Computed values

[MACE-MPA-0 (machine-learned potential)] orthorhombic AlIn4P4Sb (Imm2) (remark: without LO-TO splitting): highest-frequency Γ mode without LO–TO splitting = 370 1/cm
[MACE-MPA-0+D3(BJ) (machine-learned potential)] orthorhombic VNO2Cl6 (Cmmm): mean atomic volume = 25.1 A^3/atom
[DFT-PBEsol] NaCl-type HgSe, I4/mmm before relaxation: DOS near E_F (about ±0.2 eV) = 0.515 states/eV per atom, mean Fermi velocity ⟨v_F⟩ = 6.871 10⁵ m/s, energy relative to the rock-salt phase = 0.00 meV atom⁻¹
[DFT-r2SCAN] tetragonal SnAg3Pt4 (I4/mmm), +2.4% (110) biaxial strain, out-of-plane dimension fixed: mean nearest-neighbor separation = 2.854 Å, distance from silver to the closest atom in its first coordination shell = 2.837 Å, maximum first-shell bond length around silver = 2.997 Å
[HSE12s] Hf2MoIn (P4/mmm): theoretical band gap E_g = 0.00 eV
[rVV10] r-BN (R3m), at 4.5 GPa: mean atomic volume = 8.3 A^3/atom [experiment: BN (F-43m) at ambient pressure: volume = 5.91 Å³/atom (diffraction)]
[DFT (LDA)] tetragonal In2Ru (I4/mcm), cell parameters taken from RuSn2: DOS near E_F (about ±0.4 eV) = 0.567 states/eV per atom
[PET-OMat-S (machine-learned potential)] hexagonal BaKAs (P-62m): mean atomic volume = 35.9 A^3/atom